When LiV₂F₆ [#136] is calculated with GGA-PBE, the volume is 11.6 Å³/atom. When Mn₃Fe₂B₂ [#15] is calculated with r²SCAN, the density is 6.83 g/cm³, the energy above competing phases is 109 meV/atom, the cohesive energy is 4.64 eV/atom and the states at Fermi level is 0.46 per eV per atom. We ran HSE on KBiZn2Te4 [P-3m1] and found that its magnetic moment is 0.00 μB/atom. We ran r2SCAN+U+rVV10 on brannerite-type copper metavanadate [#12] and found that its density is 4.55 g/cm³ and its energy above competing phases is -24 meV/atom. We ran a fit to the RPA's screening (on r2SCAN's bands) on sanbornite (barium disilicate) and found that its inverse range of the screening is 1.36 Å⁻¹. We ran r2SCAN+rVV10 on K₄Ru₂TaNbO₁₂ [#123] and found that its formation energy is -2.18 eV/atom. We ran GGA-PBE on Sm₂CrN₃ [#71] (remark: 4f moments left out) and found that its magnetic moment is 0.00 μB/atom. When Bi₂Ti₂O₅Se₂ [#139] is calculated with HSE, the magnetic moment is 0.00 μB/atom. We ran r2SCAN+rVV10 on CrBrCl [#31] and found that its energy above competing phases is 16 meV/atom. When paraelastic lead phosphate is calculated with GGA-PBE, the density is 7.28 g/cm³, the energy above competing phases is 36 meV/atom and the cohesive energy is 4.99 eV/atom. When Pb3(PO4)2 (C2/c) is measured, the density is 7.45 g/cm³. When Sr₂AsI [#166] is calculated with r2SCAN+rVV10, the density is 4.42 g/cm³, the energy above competing phases is -63 meV/atom and the cohesive energy is 3.81 eV/atom. When ErTa₂B₆ [#191] is calculated with GGA-PBE, the shear modulus is 214.1 GPa and the Young's modulus is 501 GPa. We ran r²SCAN on IrBi₂ [#14] and found that its formation energy is 0.00 eV/atom. We ran r2SCAN+U on NiMnI₄ [#74] and found that its density is 5.19 g/cm³ and its energy above competing phases is 16 meV/atom. We ran r²SCAN on YRuCdH₆ [#160] and found that its volume is 9.6 Å³/atom. When the (111) NbRhIr₂ surface [#123] is calculated with r²SCAN, the work function is 5.15 eV. We ran HSE on HfMoO4(TeO3) [P1] and found that its calculated band gap is 4.84 eV. We ran r²SCAN on CeNiIr₄ [#160] and found that its volume is 16.2 Å³/atom. When Li2Y2MoO5 [C2/c] is calculated with r2SCAN+U, the calculated least direct gap is 2.46 eV. When Ce2Au2ZnGe [Pmc21] is calculated with r²SCAN, the formation energy is -0.79 eV/atom. We ran r²SCAN on orthorhombic barium bromide [#62] and found that its magnetic moment is 0.00 μB/atom. We ran GGA-PBE on As₂O₃ (arsenic trioxide) [#227] and found that its volume is 20.9 Å³/atom. Measurements on As2O3 (P21/c) find a volume of 15.30 Å³/atom (diffraction). When RbAuI₂ [#166] is calculated with GGA-PBE, the magnetic moment is 0.00 μB/atom. When Rb3P [P63/mmc] is calculated with HSE, the calculated band gap is 0.45 eV.